Computed values

crystal  symmetry  method  mean atomic volume [A^3/atom]  expt.
tetragonal Mo2SiP  P4mm, #99  rVV10  14.3  -
monoclinic CaMgIn2I6  Pm, #6  r2SCAN+rVV10  38.9  -
CsBeAs  P63/mmc  WC  25.7  -
rhombohedral PtCoO2  R-3m, #166  HSE06 hybrid DFT  10.1  -
tetragonal YPt2Cu  I4/mmm, #139  BEEF-vdW  17.6  -
monoclinic Pb3SnS4  C2/m, #12  DFT-LDA  24.1  -
orthorhombic YGa  Cmcm, #63  r2SCAN meta-GGA  23.9  volume = 23.79 Å³/atom (diffraction)
KZrPO5  C2/c  optPBE-vdW  14.0  -